With HSE06@PBE, we obtain for CSi$_{2}$O$_{6}$ (C2) a calculated direct band gap of 8.104 eV.

Calculations on Cd$_{3}$Zn$_{3}$STe$_{5}$ (Cm) (-0.5% biaxial strain parallel to (001)) with DFT-LDA yield a mean atomic volume of 29 Å³ per atom.

With r²SCAN+rVV10, we obtain for CrVS$_{4}$ (P-6m2) a magnetic moment per atom of 0.2 μ_B/atom.

Calculations on YAlO$_{3}$ (R-3c) (+1.5% uniaxial deformation along [0001]) with DFT (PBEsol) yield a mean high-frequency relative permittivity of 4.278. When unstrained YAlO3 (orthorhombic distorted perovskite (Pbnm), Pnma) is measured, the electronic permittivity is 3.677 (single crystal, along a, 300 K, spectroscopic ellipsometry).

With WC, we obtain for rock salt YAs a mean atomic volume of 24 Å³ per atom. Experimentally, it has a volume of 24.21 Å³/atom (diffraction).

Calculations on ZnHgTe$_{2}$ (R3m) (-2% biaxial strain parallel to (0001)) with DFT-LDA (remark: without LO-TO splitting) yield a top zone-centre optical mode of 184 cm-1.

Calculations on L12-ordered Fe$_{3}$Pt (-1.2% biaxial strain parallel to (001)) with DFT (PBE) yield a magnetic moment per atom of 2.1 μ_B/atom. In the lab, unstrained Fe3Pt (Cu3Au (L1_2) type, ordered, Pm-3m) shows a saturation moment per atom of 2.2 μB (extrapolated to 0 K, magnetization).

Calculations on KBiHf$_{2}$O$_{6}$ (Fm-3m) with MACE-MPA-0 (machine-learned potential) yield a formation energy of -2.7 eV/atom.

Calculations on KBiHfTiO$_{6}$ (F-43m) with HSE03 yield a calculated energy gap of 2.2 eV.

Calculations on C40 VSi2 (P6222) (+1% biaxial strain in the (0001) plane) with DFT (PBEsol) yield a mean atomic volume of 13 Å³ per atom. In experiments on unstrained VSi2 (P6422), the volume is 12.82 Å³/atom (diffraction).

Calculations on WMoS$_{2}$Se$_{2}$ (P3m1) (+2% biaxial strain parallel to (0001)) with HSE06@PBE yield a calculated energy gap of 0.7 eV. Experiment gives WMoS2Se2 (alloy, P63/mmc) an optical gap of 1.74 eV (nanostructure, UV-Vis absorbance).

With DFT-LDA, we obtain for an atomically thin sheet of CoSBr a mean NN distance of 2.244 angstrom, a geometric thickness (center to center of the outermost atoms) of 5.331 angstrom, a lattice constant a of 3.325 angstrom, a unit-cell edge length b of 4.292 angstrom and an average Co-site bond length (6 nearest neighbors) of 2.255 angstrom.

Calculations on PdC$_{6}$ (P6/mmm) with DFT (PBEsol) (remark: without LO-TO splitting) yield a top zone-centre optical mode of 1514 cm-1.

With PET-OMat-S (machine-learned potential), we obtain for face-centered cubic Cu a Voigt–Reuss–Hill shear modulus of 48.92 GPa, a Hill Young's modulus E$_{H}$ of 131.9 GPa, a C$_{11}$ of 177.9 GPa, a C$_{12}$ of 128.9 GPa, a C$_{44}$ of 77.52 GPa and a ν$_{VRH}$ of 0.349. Measurements on it find a shear modulus of 46 GPa (298 K, annealed), a Young's modulus of 129.8 GPa (isotropic), a C11 of 168.4 GPa (single crystal, 300 K), a C12 of 121.4 GPa (A1, single crystal, 298 K, adiabatic), a C44 of 75.4 GPa (at room temperature, by averaging published measurements, on single crystals) and a Poisson's ratio of 0.33 (fcc, approximate).

Calculations on HfZr$_{3}$O$_{8}$ (I-42m) (-0.8% biaxial strain parallel to (110)) with PET-OMAD-S (machine-learned potential) yield a strain energy E$_{s}$ of 1.280 meV/atom and an average in-plane stress (tensile positive) of -2.386 GPa.

Calculations on Zn$_{2}$STe (P6$_{3}$mc) with PET-OMat-S (machine-learned potential) yield a frequency of the lowest Γ-point optical mode (negative values denote imaginary frequencies) of 24.64 cm-1.